First-principles data

| compound | space group | system | functional | remark | result | measured |
|---|---|---|---|---|---|---|
| ZrTiCN | P4/mmm | uniaxially strained by +1.5% along [100] | r²SCAN | - | average volume per atom 11.5 Å3/atom | - |
| B3 silver(I) chloride | - | uniaxially strained by +3% along [110] | GFN1-xTB (tight binding) | - | calculated energy band gap 2.62 eV | unstrained AgCl (Fm-3m): band gap 3.2 eV (298 K) |
| HfZrTi2O8 | Pmm2 | - | PBE | doubtful: it includes the strain energy of another functional's geometry | ΔE$_f$ -3.13 eV/atom | - |
| AlIn$_5$As$_4$P$_2$ | Pmm2 | - | optB88-vdW | - | ΔE$_f$ -0.29 eV/atom | - |
| Pd$_2$CoFeB$_4$ | Pm | - | LDA | - | ΔE$_f$ -0.29 eV/atom | - |
| Hg3STe2 | P3m1 | - | PBE+D3 | - | lowest optical-branch frequency at the BZ center (negative for an imaginary mode) 12.87 cm^-1 | - |
| P$_2$Te$_3$ | P2$_1$/c | - | PBE+D3(BJ) | - | mean bond length between the Te site and its 2 nearest neighbours 2.619 Å | - |
| Ti$_2$CN | P4/mmm | at a pressure of 2 GPa | SevenNet-0 (machine-learned potential) | - | lowest optical-branch frequency at the BZ center (negative for an imaginary mode) 199.6 cm^-1 | - |
| GaIn$_2$AsSb$_2$ | Imm2 | keeping the In$_2$GaPSb$_2$ lattice | PBE | - | calculated energy band gap 0.00 eV | - |
| cadmium metasilicate (CdSiO$_3$) | R32 | - | HSE06@PBE | - | calculated energy band gap 3.20 eV | CdSiO3 (P21/c): band gap 5.1 eV (powder, 10 K, synchrotron UV-VUV luminescence excitation edge) |
| SnSSe | R3m | - | PBE+D3(BJ) | - | average volume per atom 22.6 Å3/atom | - |
| Al$_2$GaN$_2$Sb | P2$_1$ | - | LAK | doubtful: it includes the strain energy of another functional's geometry | ΔE$_f$ -0.52 eV/atom | - |
| MgZnCl4 | I41/amd | - | PET-MAD-S 1.6 (machine-learned potential) | without LO-TO splitting | highest phonon wavenumber at q = 0 (without LO–TO splitting) 277 cm^-1 | - |
| ferrous selenide (FeSe) | P6$_3$mc | - | LDA | - | average volume per atom 15.3 Å3/atom | FeSe (P4/nmm): volume 19.65 Å³/atom (293 K, diffraction) |
| In$_5$P$_3$As$_2$ | R3m | uniaxially strained by +1% along [0001] | GFN1-xTB (tight binding) | - | average volume per atom 27.2 Å3/atom | - |
| TiTa$_2$N$_3$ | P$\bar{6}$ | - | revPBE | - | mean density of states in a window of roughly ±0.2 eV centred on E$_F$ 0.250 states/eV per atom | - |
| SnFe$_2$BaO$_6$ | R3 | - | rigid-ion Morse (force field) | - | K$_0$ 148 GPa | - |
| SnHfP$_2$I$_2$ | Pm | - | r²SCAN | doubtful: it includes the strain energy of another functional's geometry | ΔE$_f$ -0.48 eV/atom | - |
| ZrHfGeSiO$_8$ | I$\bar{4}$ | uniaxially strained by +1.5% along [100] | PBE | - | harmonic mean of the directional hole effective masses 1.450 m₀; energy difference ΔE with respect to the unstrained lattice 1.956 meV per atom; uniaxial stress (tension positive) 4.268 GPa | - |
| Sn$_2$S$_3$Te | - | nanosheet, keeping the W$_2$S$_3$Te lattice | RPBE | doubtful: the cells may differ in a second way, such as a distortion that only some of them made, so their differences needn't come from the stated change | mean density of states in a window of roughly ±0.2 eV centred on E$_F$ 0.342 states/eV per atom | - |
| normal spinel Mg2TiO4 | Fd-3m | - | PBE0 | - | calculated direct band gap 6.947 eV | - |
| wurtzite AlSb | P63mc | - | PBEsol | without LO-TO splitting | highest phonon wavenumber at q = 0 (without LO–TO splitting) 320 cm^-1 | AlSb (F-43m): highest zone-centre phonon 319 cm⁻¹ (infrared reststrahlen reflectivity) |
| L11 CuNi | - | uniaxially strained by -1.6% along [1$\bar{1}$00] | EAM (force field) | - | energy difference ΔE with respect to the unstrained lattice 1.743 meV per atom; uniaxial stress (tension positive) -3.025 GPa | - |
| HfSSe | P3m1 | biaxially strained by -1% in the (0001) plane | PET-OMAD-S+D3(BJ) (machine-learned potential) | - | lowest optical-branch frequency at the BZ center (negative for an imaginary mode) 113.5 cm^-1 | - |